monoclinic MnFe$_{6}$ (space group C2/m) was studied in LDA (remark: not the ground state), where its average DOS within approximately ±0.2 eV of the Fermi level equals 1.671 states/eV per atom and its largest single-site spin moment (m$_{max}$) equals 0.000 μ_B. tetragonal CrPt$_{6}$Pb (space group P4/mmm) was studied in r²SCAN, where its net spin moment equals 0.4 μB/atom. MnGeO2 (space group Cmc21) was studied in rev-vdW-DF2 (remark: doubtful), where its directional harmonic mean hole mass ⟨1/m$_{h}$*⟩⁻¹ equals 1.690 m0. Within HSE, orthorhombic Ca$_{2}$MgCu$_{2}$ (space group Immm) is found to have an average DOS within approximately ±0.2 eV of the Fermi level of 0.471 states/eV per atom, a shear modulus (VRH average) of 17.00 GPa, an aggregate Young's modulus Y (VRH) of 44.26 GPa, a ν$_{H}$ of 0.301, an aggregate compressional wave velocity V$_{P}$ of 4.312 km s⁻¹ and a polycrystalline transverse sound velocity of 2.299 km s⁻¹. trigonal BaTiAs$_{2}$O$_{8}$ (space group P$\bar{3}$) (+4.5% biaxial strain in the (0001) plane) was studied in ωB97X, where its calculated energy gap equals 9.3 eV. cubic HfAuCuIn (space group F$\bar{4}$3m) was studied in MS2 (remark: doubtful), where its avg. Fermi velocity v$_{F}$ equals 7.076 10⁵ m/s. Within rSCAN, cubic Kr (space group Im$\bar{3}$m) (remark: doubtful) is found to have a directional harmonic mean hole mass ⟨1/m$_{h}$*⟩⁻¹ of 2.955 m0. rhombohedral SrZrO$_{3}$ (space group R$\bar{3}$) was studied in r2SCAN+rVV10, where its atomic volume equals 15 Å^3/atom. As measured, SrZrO3 (Pnma) has a volume of 13.79 Å³/atom (diffraction). tetragonal Ti$_{3}$RuCoCu (space group I4/mmm) (I4/mmm order with 80% unlike pairs) was studied in PBEsol+DMFT, where its maximum dynamically screened moment of a d shell in the paramagnetic state equals 0.418 μ_B, its largest instantaneous d-shell magnetic moment equals 1.635 μ_B and its quasiparticle mass enhancement 1/Z equals 1.373. Within BEEF-vdW, Sn5Si3 (space group P-4m2) (+1.12% shear strain between [110] and [001]) is found to have an average DOS within approximately ±0.2 eV of the Fermi level of 0.109 states/eV per atom. tetragonal Ba$_{2}$IrO$_{4}$ (space group I4/mmm) (+2% biaxial strain in the (001) plane) was studied in r²SCAN, where its average DOS within approximately ±0.2 eV of the Fermi level equals 0.558 states/eV per atom, its E(ε) − E(0) equals 11.03 meV/atom and its ⟨σ$_{∥}$⟩ (tension positive) equals 5.372 GPa. tetragonal Y$_{2}$Pt$_{5}$P$_{2}$ (space group P4/mmm) (on the lattice of Y2Rh5P2) was studied in WC, where its calculated energy gap equals 0.0 eV. orthorhombic Al$_{2}$NP (space group Pmma) was studied in HSE06+D3, where its unit-cell edge length a equals 4.939 Å, its unit-cell edge length b equals 3.518 Å, its c-axis lattice parameter equals 6.493 Å, its ρ equals 2.913 g/cc and its average nearest-neighbour interatomic distance equals 1.962 Å. Within HSE, Ba2LaRuO6 (space group R-3) (+3% uniaxial strain along [0001], other dimensions held) is found to have an average nearest-neighbour interatomic distance of 2.171 Å, a shortest Ru–X distance (X in the first shell) of 1.961 Å and a longest Ru–neighbour distance in the first coordination sphere of 1.961 Å. hexagonal Mo$_{3}$GaC$_{2}$ (space group P6$_{3}$/mmc) was studied in SOGGA, where its formation enthalpy equals -0.1 eV per atom. Within GGA-PBEsol, rhombohedral Ca$_{2}$LaBiO$_{6}$ (space group R$\bar{3}$) is found to have a formation enthalpy of -2.5 eV per atom. monoclinic Hf$_{4}$PdPtNi$_{2}$Si$_{4}$ (space group Pm) was studied in GGA-PBEsol, where its atomic volume equals 17 Å^3/atom. In7NAs6 (space group R3m) was studied in GGA-PBEsol, where its formation enthalpy equals -0.1 eV per atom. tetragonal Ga$_{3}$PAs$_{2}$ (space group I$\bar{4}$m2) was studied in evGW0@r2SCAN, where its calculated energy gap equals 2.0 eV. tetragonal Nb$_{2}$Co$_{2}$In (space group P4/mbm) (+3% uniaxial strain along [100], other dimensions held) was studied in SevenNet-0 (machine-learned potential), where its E(ε) − E(0) equals 8.496 meV/atom and its uniaxial stress σ (positive in tension) equals 5.324 GPa. orthorhombic YH$_{3}$ (space group Pmmn) was studied in HSE, where its ρ equals 4.367 g/cc, its average nearest-neighbour interatomic distance equals 2.135 Å, its unit-cell edge length a equals 3.716 Å, its unit-cell edge length b equals 4.741 Å, its c-axis lattice parameter equals 3.968 Å and its average H-site bond length (10 nearest neighbors) equals 2.293 Å. When YH3 (hexagonal, P-3c1) is measured, the density is 3.946 g/cm³. triclinic C$_{6}$H$_{28}$N$_{6}$S$_{6}$Ge$_{2}$ (space group P$\bar{1}$) was studied in r²SCAN, where its static dielectric constant κ equals 6. Within HSE, rhombohedral YScGa$_{2}$N$_{4}$ (space group R3m) (on the lattice of YScIn2N4) (remark: doubtful: a control may not isolate what it is meant to, or may not be quite as described) is found to have a calculated lowest direct band-gap energy E$_{dir}$ of 1.897 eV. rhombohedral Hg$_{3}$MgSe$_{2}$Te$_{2}$ (space group R3m) was studied in PET-OMat-S (machine-learned potential), where its shear modulus (VRH average) equals 13.38 GPa, its aggregate Young's modulus Y (VRH) equals 35.77 GPa, its elastic modulus C$_{11}$ equals 60.33 GPa, its elastic modulus C$_{12}$ equals 28.46 GPa, its elastic modulus C$_{13}$ equals 22.65 GPa and its elastic modulus C$_{33}$ equals 60.91 GPa. Within LAK, hexagonal TiPtAl (space group P6$_{3}$/mmc) is found to have an average DOS within approximately ±0.2 eV of the Fermi level of 0.670 states/eV per atom. Within r²SCAN, tetragonal TaTi$_{5}$Pt$_{2}$ (space group P$\bar{4}$m2) is found to have an elastic modulus C$_{33}$ of 328.2 GPa, an elastic modulus C$_{44}$ of 67.53 GPa, a ν$_{H}$ of 0.309, an aggregate compressional wave velocity V$_{P}$ of 5.237 km s⁻¹, a polycrystalline transverse sound velocity of 2.751 km s⁻¹ and a Debye temperature Θ$_{D}$ from the average sound velocity of 363.2 K. Within rev-vdW-DF2, Sb3AsS3 (space group R-3m) (+1.5% biaxial strain in the (0001) plane) is found to have an atomic volume of 25 Å^3/atom. Within optB88-vdW, tetragonal FeSi$_{2}$ (space group I4/mmm) (remark: doubtful: it includes the strain energy of another functional's geometry) is found to have an energy relative to the Cmce phase of 317.3 meV/atom. orthorhombic Y$_{6}$AgIn$_{5}$ (space group Cmmm) was studied in GGA-PBEsol, where its formation enthalpy equals -0.5 eV per atom. Within LDA, hexagonal PbCdSe$_{2}$ (space group P6$_{3}$mc) (-4.5% uniaxial strain along [11-20], other dimensions held) is found to have a directional harmonic mean hole mass ⟨1/m$_{h}$*⟩⁻¹ of 0.877 m0, an E(ε) − E(0) of 9.636 meV/atom and a uniaxial stress σ (positive in tension) of -2.360 GPa. triclinic C$_{12}$H$_{14}$N$_{4}$O$_{6}$Hg (space group P$\bar{1}$) was studied in PBEsol+D3 (remark: doubtful: it includes the strain energy of another functional's geometry), where its formation enthalpy equals -0.5 eV per atom. Within B3PW91, rhombohedral CsSbSeTe (space group R3m) is found to have a calculated lowest direct band-gap energy E$_{dir}$ of 2.274 eV.